Calculated properties

formula  symmetry  system  method  remark  result  experiment
POBr3  Aem2  -  r2SCAN+D3(BJ)  -  density 3.207 g/cm³; mean distance to the nearest neighbour 1.892 Å; lattice constant a 8.443 Å; lattice constant b 10.81 Å; lattice constant c 6.505 Å; mean distance from the P site to its first shell of neighbours 1.456 Å  POBr3 (phase not stated): density 3.342 g/cm³ (194 K)
MgSc2SnO  P4/mmm  -  mBEEF  -  energy of formation -1.1 eV/atom  -
Pd3Al  Pm-3m  -  DFT-PBEsol  -  calculated band gap 0.0 eV  -
SnBa2OS3  Immm  -  SevenNet-0+D3(BJ) (machine-learned potential)  -  volume 24 Å³/atom  -
Cu3Na3P2Se2S6  P1  -  B3LYP  -  calculated band gap 3.1 eV  -
Hf3Si3N8  R3  (0001) plane strained biaxially by +3%  PET-OMAD-S (machine-learned potential)  -  volume 12 Å³/atom  -
AlTl2MgCa  I-4m2  -  MACE-MPA-0 (machine-learned potential)  -  lowest optical phonon at the zone centre (negative if imaginary) 30.88 cm⁻¹  -
In4Sr3O9  R32  -  DFT (r2SCAN)  -  energy of formation -2.3 eV/atom  -
C16H10ZnN4O2  P-1  [100] axis strained uniaxially by +1.2%  rVV10  -  calculated band gap 2.4 eV  -
V2In2C  P63/mmc  -  DFT (r2SCAN)  doubtful: it includes the strain energy of another functional's geometry  energy of formation -0.3 eV/atom  -
Li8Ni  I4/mmm  -  PET-OMat-S (machine-learned potential)  without LO-TO splitting  top optical phonon 401 cm-1  -
AgCu4Ir  P3m1  [11-20] axis strained uniaxially by +1%  BEEF-vdW  -  energy relative to the unstrained cell 0.423 meV/atom; uniaxial stress, positive in tension 1.163 GPa  -
SnCu4Mg  F-43m  [001] axis strained uniaxially by -2.25%  DFT (r2SCAN)  -  density 7.784 g/cm³; mean distance to the nearest neighbour 2.580 Å; shortest distance from Cu to its first shell of neighbours 2.445 Å; longest distance from Cu to its first shell of neighbours 2.505 Å; mean transverse strain 0.715 %  -
Al2PtCo3Cu2  Pmmm  at the lattice parameters of Ir2Co3PtAl2  HISS  -  calculated band gap 0.0 eV  -
ordered Mg0.2Zn0.8S0.6Se0.4  R3m  -  DFT-PBEsol  -  shear modulus (Hill average) 27.70 GPa; Young's modulus (Hill average) 73.17 GPa; elastic constant C11 113.0 GPa; elastic constant C12 48.67 GPa; elastic constant C13 41.65 GPa  -
W3Ta2MoAl2  Pm  -  DFT (r2SCAN)  -  lattice constant a 5.002 Å; lattice constant b 5.050 Å; lattice constant c 5.044 Å; density 13.86 g/cm³; mean distance to the nearest neighbour 2.583 Å; β of the conventional cell 90.07 °  -
ordered In0.25Al0.75Sb0.75As0.25  P3m1  (11-20) plane strained biaxially by +1%  DFT (r2SCAN)  -  energy relative to the unstrained cell 2.090 meV/atom; mean in-plane stress, positive in tension 1.139 GPa  -
pyrochlore Lu2V2O7  Fd-3m  at 4 GPa  hybrid DFT (HSE06)  -  net moment 0.2 μB/atom  Lu2V2O7 (pyrochlore, Fd-3m) at ambient pressure: saturation moment per atom 0.169 μB (4.2 K)
Al6Cu3Co  P3m1  -  DFT-PBEsol  -  elastic constant C33 294.6 GPa; elastic constant C44 82.59 GPa; Poisson's ratio (Hill average) 0.223; longitudinal speed of sound in a polycrystal 7.008 km/s; transverse speed of sound in a polycrystal 4.183 km/s; elastic Debye temperature 570.2 K  -
MoNb2O8  Cmm2  at 5 GPa  DFT-PBEsol  -  hole mass (harmonic mean over directions) 2.259 m_e  -
InCd2LiSe4  I-42m  (001) plane strained biaxially by +3%  DFT (LDA)  -  calculated band gap 0.8 eV  -
ordered Ag2CdSi0.5Ge0.5Se2Te2  C2  -  MACE-MPA-0 (machine-learned potential)  -  energy of formation -0.3 eV/atom  -
GaAgTe2  I4/mcm  -  PET-MAD-S 1.6 (machine-learned potential)  -  volume 27 Å³/atom  GaAgTe2 (I-42d): volume 29.51 Å³/atom (diffraction)
orthorhombic SnTi3  -  -  hybrid DFT (HSE06)  -  density of states within about 0.2 eV of the Fermi level 0.538 states/eV per atom  -